Simulation summary

Au1 Co1 Sr4 (space group P4/mmm)
functional: HSE06
density of states within about 0.2 eV of the Fermi energy: 0.796 states/eV per atom
spin polarisation of the electronic states near the Fermi level: -9.68 %
Hill-averaged shear modulus GH: 5.68 GPa
Young's modulus E in the Hill approximation: 15.59 GPa
elastic constant C11: 28.18 GPa
elastic constant C12: 24.03 GPa

HfTe2 (space group P63mc), on the lattice of TiTe2
functional: LDA
density of states within about 0.2 eV of the Fermi energy: 0.375 states/eV per atom

B2 Ni2 Ta1 (space group I4/mmm)
functional: PBEsol+SOC
density of states within about 0.2 eV of the Fermi energy: 0.567 states/eV per atom

Ni1 Y1 (space group Cmcm)
functional: rev-vdW-DF2
remark: doubtful: it relaxed to a cell whose proportions differ from the given one's by over 8%
density of states within about 0.2 eV of the Fermi energy: 0.759 states/eV per atom
average vF: 3.839 10⁵ m/s

MoP (space group P-6m2)
functional: rSCAN
density of states within about 0.2 eV of the Fermi energy: 0.383 states/eV per atom
average vF: 6.316 10⁵ m/s

L10 CoPt (space group P4/mmm)
functional: HSE12s
density of states within about 0.2 eV of the Fermi energy: 0.307 states/eV per atom
spin polarisation of the electronic states near the Fermi level: -29.75 %
maximum spin magnetic moment on a single atom: 2.518 Bohr magnetons
expt.: ordered moment = 1.7 μB (for Co, on a powder)

ordered In₀.₅Al₀.₅P₀.₅Sb₀.₅ (space group R3m), in the unit cell of GaAlPSb
functional: PBEsol
density of states within about 0.2 eV of the Fermi energy: 0.122 states/eV per atom

B4 Ta1 Zr1 (space group P6/mmm)
functional: PBEsol
density of states within about 0.2 eV of the Fermi energy: 0.217 states/eV per atom
Hill-averaged shear modulus GH: 232.9 GPa
Young's modulus E in the Hill approximation: 548.5 GPa
elastic constant C11: 603.5 GPa
elastic constant C12: 105.0 GPa
elastic constant C13: 166.4 GPa

Ti2C (space group Cmcm)
functional: SCAN
density of states within about 0.2 eV of the Fermi energy: 0.474 states/eV per atom

Ba1 La2 Pt1 (space group R3m)
functional: PBEsol
density of states within about 0.2 eV of the Fermi energy: 1.329 states/eV per atom
average vF: 1.837 10⁵ m/s

B1 La1 N1 Ni1 (space group P4/nmm)
functional: PBEsol
density of states within about 0.2 eV of the Fermi energy: 0.417 states/eV per atom
Hill-averaged shear modulus GH: 65.76 GPa
Young's modulus E in the Hill approximation: 174.4 GPa
elastic constant C11: 249.3 GPa
elastic constant C12: 109.0 GPa
elastic constant C13: 141.2 GPa

ordered Sn₀.₅Ge₀.₅S₂ (space group Cmmm)
functional: LDA
density of states within about 0.2 eV of the Fermi energy: 0.154 states/eV per atom